* trigonal TaNbCSn [No. 164]: PET-MAD-S 1.6 (machine-learned potential) cell volume per atom 15.9 Å3/atom
* K2ScCl5 [P4/mmm]: SCAN+rVV10 cell volume per atom 29.9 Å3/atom
* cubic indium [No. 229]: rSCAN cell volume per atom 26.4 Å3/atom; vs measured: In (I4/mmm): volume = 26.14 Å³/atom (diffraction)
* monoclinic Ga2Se2Te [No. 12]: rev-vdW-DF2 cell volume per atom 24.8 Å3/atom; vs measured: Ga2Se2Te (I41md): volume = 28.26 Å³/atom (diffraction)
* orthorhombic YPd3Au2 [No. 65]: r2SCAN cell volume per atom 18.7 Å3/atom
* fluorite-type cobalt disilicide [No. 225], under biaxial strain of +2% in the (111) plane: r²SCAN+rVV10 cell volume per atom 12.8 Å3/atom; vs measured: unstrained CoSi2 (Fm-3m): volume = 12.87 Å³/atom (diffraction)
* trigonal SiGe2 [No. 164]: GFN1-xTB (tight binding) cell volume per atom 23.5 Å3/atom
* trigonal LiCaYF6 [No. 143]: mBEEF (remark: doubtful: the cell isn't fully relaxed) cell volume per atom 11.7 Å3/atom
* tetragonal TiCuAl2 [No. 123]: OFR2 cell volume per atom 14.3 Å3/atom
* cubic ZnNiH3 [No. 221]: r2SCAN cell volume per atom 7.1 Å3/atom
* ZnGaSbS [Cm]: r2SCAN cell volume per atom 24.4 Å3/atom
* half-Heusler TiRhBi: vdW-DF3-opt2 cell volume per atom 20.2 Å3/atom